First-principles data

Q: What does DFT-PBE give for LaPb3 (space group Pm-3m, cubic) (remark: doubtful)?
A: The average Fermi velocity is 5.471 10⁵ m/s.

Task: estimate the SevenNet-0 (machine-learned potential) result for ordered RuGe0.25Si0.75 (space group R3, rhombohedral).
Answer: second-order elastic constant C44 33.67 GPa

Q: What does DFT (LDA) give for CoAl2 (space group P-3m1) (remark: without LO-TO splitting)?
A: The highest phonon wavenumber at q = 0 (without LO–TO splitting) is 355 cm⁻¹.

Q: What does r2SCANh give for KCuH2Te2 (space group Pm, monoclinic) (on the lattice of KNaH2Te2)?
A: The calculated min. direct gap is 1.951 eV.

Q: What does GFN1-xTB (tight binding) give for Ti2CN (space group R-3m, rhombohedral)?
A: The average volume per atom is 10 Å3/atom.

Q: What does DFT-r2SCAN give for FeB-type titanium monosilicide (space group Pnma, orthorhombic) (+1.6% uniaxial strain along [010], other dimensions held)?
A: The average nearest-neighbor distance ⟨dNN⟩ is 2.491 Å, the minimum first-shell coordination distance d_min of Si is 2.410 Å and the maximum distance from Si to its first-shell neighbors is 2.752 Å.

Q: What does revPBE give for ScGaO3 (space group R32, rhombohedral)?
A: The ΔHf is -2.5 eV/atom.

Q: What does PBE+D3(BJ) give for AlBP2 (space group P-3m1, trigonal)?
A: The density is 2.760 g/cm^3, the average nearest-neighbor distance ⟨dNN⟩ is 2.090 Å, the lattice parameter a is 3.251 Å, the lattice constant c is 13.11 Å and the ⟨d⟩ from the P site to its 3 NNs is 2.135 Å.

Task: estimate the CHGNet 0.3.0 (machine-learned potential) result for Fe2Co3Ni3 (space group Pmmm, orthorhombic) (+1.5% biaxial strain in the (001) plane).
Answer: average volume per atom 11 Å3/atom

Q: What does WC give for Pd2Cu3 (space group P4/mmm, tetragonal) (remark: doubtful)?
A: The near-Fermi-level density of states (DOS, window half-width ≈ 0.2 eV) is 0.401 states/eV per atom.

When Cr2Te3 (P-31c) is measured, the net moment is 0.8 μB/atom (from magnetisation measurements).
Task: estimate the r2SCAN+rVV10 result for Cr2Te3 (chromium(III) telluride) (space group R-3, rhombohedral).
Answer: magnetic moment 0.0 Bohr magnetons per atom

In experiments on unstrained CoO (rock salt, Fm-3m), the ordered moment is 3.8 μB (for Co).
Task: estimate the PBEsol+U result for CoO (space group I-4m2) (+3.6% shear strain between [110] and [001]).
Answer: max. atomic spin moment ms 2.547 μB